{"compound": "BaMgC2O6", "space_group": "R-3m, no. 166", "system": "(10-10)-plane biaxial strain: +2.25%", "method": "PET-OMAD-S (machine-learned potential)", "volume [Å³ per atom]": 12.5, "measured": "unstrained BaMgC2O6 (R-3m): volume 12.21 Å³/atom (diffraction)"}
{"compound": "Ba2SnTiO6", "space_group": "P4/mmm, no. 123", "system": "at 6 GPa", "method": "MS2", "theoretical smallest direct gap [eV]": 2.501}
{"compound": "10H-ZnS", "space_group": "P63mc", "system": "-1.5% biaxial strain in the (10-10) plane", "method": "DFT (PBE)", "hole mass (harmonic mean over directions) [m_e]": 0.393, "energy relative to the unstrained cell [meV/atom]": 3.899, "mean in-plane stress, positive in tension [GPa]": -1.971, "measured": "unstrained ZnS (phase not stated): hole mass 0.59 m_e"}
{"compound": "Na2TaNbO6", "space_group": "Fm-3m, no. 225", "system": "+1% axial strain in the [110] direction", "method": "DFT (PBEsol)", "theoretical smallest direct gap [eV]": 1.869}
{"compound": "PbHgSSe", "space_group": "R3m, no. 160", "method": "SCAN", "theoretical smallest direct gap [eV]": 0.878}
{"compound": "La2Y2N3F3", "space_group": "Pm, no. 6", "system": "-1.6% axial strain in the [001] direction", "method": "DFT (PBE)", "longest distance from F to its first shell of neighbours [Å]": 3.157, "mean transverse strain [%]": 0.668}
{"compound": "BiFe2AlO6", "space_group": "R3, no. 146", "method": "HSE06 hybrid DFT", "theoretical smallest direct gap [eV]": 2.665, "largest spin moment on one atom [μB]": 4.136}
{"compound": "MgZn3O4", "space_group": "Amm2", "system": "-2.4% uniaxial strain along [010]", "method": "DFT (PBEsol)", "volume [Å³ per atom]": 11.8}
{"compound": "pyrochlore La2Ti2O7", "system": "(110)-plane biaxial strain: +3%", "method": "HSEsol", "theoretical smallest direct gap [eV]": 4.161, "measured": "unstrained La2Ti2O7 (layered perovskite, P21): band gap 4.05 eV (powder, UV-Vis diffuse reflectance)"}
{"compound": "Ti3Nb3SnSb", "space_group": "R3, no. 146", "system": "fixed Zr3Nb3SnSb cell", "method": "r2SCAN meta-GGA", "density of states within about 0.2 eV of the Fermi level [states/eV per atom]": 1.448}
{"compound": "As2FeAlO6", "space_group": "R3m, no. 160", "method": "DFT (PBE)", "remark": "doubtful", "hole mass (harmonic mean over directions) [m_e]": 3.044}
{"compound": "ThPdSn", "space_group": "F-43m", "system": "on the lattice of ThNiSn", "method": "AM05", "theoretical smallest direct gap [eV]": 0.297}